First-principles data

[r2SCAN] KSe (space group Immm): volume = 37 Å³/atom
[MACE-MPA-0 (machine-learned potential)] Al2CO (space group R-3m), +2% biaxial strain in the (11-20) plane: volume = 11 Å³/atom
[PBEsol] cubic spinel Zn2GeO4 (space group Fd-3m): volume = 10 Å³/atom [experimental value: Zn2GeO4 (R-3): volume = 13.41 Å³/atom (diffraction)]
[PBEsol] IrGe (space group P213): volume = 14 Å³/atom [experimental value: IrGe (Pnma): volume = 15.37 Å³/atom (diffraction)]
[PBEsol] SrHfO3 (space group Cmcm), under biaxial strain of -2% in the (001) plane: volume = 13 Å³/atom
[r2SCAN] ordered Ba0.5Sr0.5Ga2S2Se2 (space group C222), at p = 4 GPa: volume = 24 Å³/atom
[PBEsol] Li2CdGeS2Se2 (space group C2): volume = 22 Å³/atom
[SevenNet-0 (machine-learned potential)] ZnCdP4 (space group Pc): volume = 22 Å³/atom